| compound | symmetry | case | measured | method | remark | result |
|---|---|---|---|---|---|---|
| wurtz-stannite Ag$_{2}$CdSiS$_{4}$ | - | - | - | PBEsol | - | m$_{h}$* (harmonic average over directions) 0.845 m₀; median optical excitation energy 5.414 eV |
| TiNbAl$_{6}$ | P4/mmm | - | - | r²SCAN | - | electronic DOS in a window of about ±0.4 eV centered on the Fermi energy 0.529 states/eV per atom; alloy formation enthalpy from the Pm$\bar{3}$m parent compounds TiAl$_{3}$ and NbAl$_{3}$ 0.724 meV per atom |
| ordered Cs$_{0.5}$K$_{0.5}$AsF$_{4}$ | C2 | - | - | PBEsol | - | formation enthalpy -2.43 eV per atom |
| CoNiCu$_{2}$ | R3m | (11$\bar{2}$0) facet, film 5.0 angstroms in thickness | - | r²SCAN | - | electronic DOS in a window of about ±0.2 eV centered on the Fermi energy 0.678 states/eV per atom; spin polarisation in the vicinity of the Fermi level -42.36 %; maximum atom-resolved spin moment 2.103 μ_B |
| ordered ZnTe$_{0.4}$S$_{0.2}$Se$_{0.4}$ | P1 | - | - | WC | doubtful: it includes the strain energy of another functional's geometry | alloy formation enthalpy from the C2 parent compounds Zn$_{5}$S$_{3}$Se$_{2}$ and Zn$_{5}$Te$_{3}$Se$_{2}$ 13.06 meV per atom |
| InGaO$_{3}$ | P6$_{1}$ | - | - | TASK | - | strong optical absorption onset E$_{onset}$ at 10 μm⁻¹ 4.796 eV; reflectivity at 589 nm 6.303 %; n(589 nm) 1.671; extinction coefficient at 589 nm 0.000; n(193 nm) 1.772; extinction coefficient at 193 nm 0.422 |
| IrRhNiAl$_{3}$ | P3m1 | silicon on the aluminum site (next to 3 Ir, 2 Ni and 3 Rh), 1 out of 18 | - | r²SCAN | - | electronic DOS in a window of about ±0.4 eV centered on the Fermi energy 0.492 states/eV per atom |
| KICl2 | C2/c | - | - | HSE06 | - | calculated VBM–CBM gap 3.37 eV |
| Ca$_{5}$MgS$_{6}$ | C2/m | (010) facet, film 17.7 angstroms in thickness | - | r²SCAN | - | E$_{vac}$ − E$_{CBM}$ 1.81 eV |
| CoTi$_{2}$Ge$_{2}$ | P4/mbm | - | - | r2SCAN+rVV10 | - | formation enthalpy -0.54 eV per atom |
| CsLiCdTe$_{2}$ | I$\bar{4}$m2 | (100) facet, film 9.2 angstroms in thickness | - | HSE06 | - | E$_{vac}$ − E$_{CBM}$ 2.71 eV |
| Ir3S8 | R-3 | - | - | r2SCAN+SOC | - | electronic DOS in a window of about ±0.4 eV centered on the Fermi energy 0.228 states/eV per atom |
| Ti$_{2}$MoCu | P4/mmm | magnesium on the titanium site, 1 out of 16 | - | PBEsol | - | electronic DOS in a window of about ±0.4 eV centered on the Fermi energy 0.936 states/eV per atom |
| BaMg$_{3}$Ga$_{2}$ | P$\bar{1}$ | neutral magnesium-site vacancy (next to 3 Ga and 6 Mg), 36-site supercell, all Δμ = 0 relative to the elemental phases | - | r²SCAN | - | E$_{f}$ 1.26 eV |
| La$_{2}$Pt$_{2}$NiPd$_{7}$ | C2/m | - | - | PBEsol | - | electronic DOS in a window of about ±0.4 eV centered on the Fermi energy 0.787 states/eV per atom; shear modulus (VRH average) 60.66 GPa; Young's modulus (Voigt–Reuss–Hill average) 161.7 GPa; Γ-point frequency of the computational cell's topmost phonon branch 277.1 cm⁻¹; alloy formation enthalpy from the Cmmm parent compounds LaPtPd$_{4}$ and LaPtNi$_{4}$ 2.904 meV per atom; Poisson's ratio (Hill) 0.332 |
| CdZn$_{5}$S$_{5}$Se | Cm | neutral zinc-site vacancy (site 1 of 5), 36-site supercell, all Δμ = 0 relative to the elemental phases | - | PBEsol | - | E$_{f}$ 3.62 eV |
| LiTcF$_{6}$ | Fm$\bar{3}$m | neutral lithium-on-technetium antisite defect, calculated in a cell of 32 atoms | - | r²SCAN | doubtful: the average over energy may be far from the value at the Fermi level itself, and can even change the other way | electronic DOS in a window of about ±0.4 eV centered on the Fermi energy 1.169 states/eV per atom |
| ordered In$_{0.5}$Ga$_{0.5}$P | Cm | - | - | HSE06 | - | shortest nearest-neighbor distance 2.362 Å |
| BaZrN2 | P4/nmm | - | smallest direct gap = 1.99 eV (298 K, diffuse reflectance) | GLLB-SC | - | calculated smallest direct gap 2.568 eV |
| A15 V$_{3}$Ge | - | - | - | LDA | - | electronic DOS in a window of about ±0.4 eV centered on the Fermi energy 1.311 states/eV per atom |
| Ti$_{3}$Se$_{2}$ | I4/mmm | phosphorus on the selenium site, 1 out of 10 | - | r2SCAN+D3(BJ) | - | electronic DOS in a window of about ±0.4 eV centered on the Fermi energy 0.597 states/eV per atom |
| CuSn$_{4}$ | P4/nbm | (100) facet, film 12.6 angstroms in thickness | - | MS0 | doubtful: the cells may differ in a second way, such as a distortion that only some of them made, so their differences needn't come from the stated change | electron work function 4.17 eV |
| NbCo$_{7}$ | Fm$\bar{3}$m | neutral niobium-site vacancy, calculated in a cell of 32 atoms | - | PBEsol | - | electronic DOS in a window of about ±0.4 eV centered on the Fermi energy 1.229 states/eV per atom; spin polarisation in the vicinity of the Fermi level -46.59 %; net spin magnetic moment per cell 37.16 μ_B; maximum atom-resolved spin moment 1.708 μ_B |
| TaNb$_{2}$Ge$_{2}$ | P4/mbm | (100) facet, film 10.2 angstroms in thickness | - | rev-vdW-DF2 | - | calculated VBM–CBM gap 0.00 eV |